[hybrid DFT (HSE06)] CrCu2 (space group I4/mmm, tetragonal): atomic volume = 13.6 Å³/atom
[DFT (r2SCAN)] Hf4Si2CP (space group P-3m1, trigonal): atomic volume = 16.9 Å³/atom
[PET-OMAD-S (machine-learned potential)] Mg5Zn (space group Amm2): atomic volume = 20.6 Å³/atom
[optB88-vdW] NbCoNi (space group Cmcm): atomic volume = 13.0 Å³/atom
[MACE-MPA-0 (machine-learned potential)] LaMnCoP2 (space group F222, orthorhombic): atomic volume = 15.7 Å³/atom
[DFT (PBEsol)] B2 ScRh (space group Pm-3m): atomic volume = 16.2 Å³/atom [observed: volume = 16.45 Å³/atom (diffraction)]
[DFT (r2SCAN)] ScAl2BN4 (space group P2/m, monoclinic): atomic volume = 8.8 Å³/atom
[SevenNet-0 (machine-learned potential)] Pd3Cu2In2 (space group R-3m), +0.5% biaxial strain in the (0001) plane: atomic volume = 16.6 Å³/atom
[r2SCAN+SOC] TaWNb2Si4P4 (space group I4mm, tetragonal): atomic volume = 14.9 Å³/atom
[DFT (PBEsol)] Mg2Y3Ga (space group P-3m1, trigonal): atomic volume = 24.6 Å³/atom
[MACE-MPA-0 (machine-learned potential)] Ta5CN4 (space group R-3m, rhombohedral), at a pressure of 3 GPa: atomic volume = 10.9 Å³/atom
[DFT (PBEsol)] ZrTaSiSn (space group P3m1, trigonal): atomic volume = 20.0 Å³/atom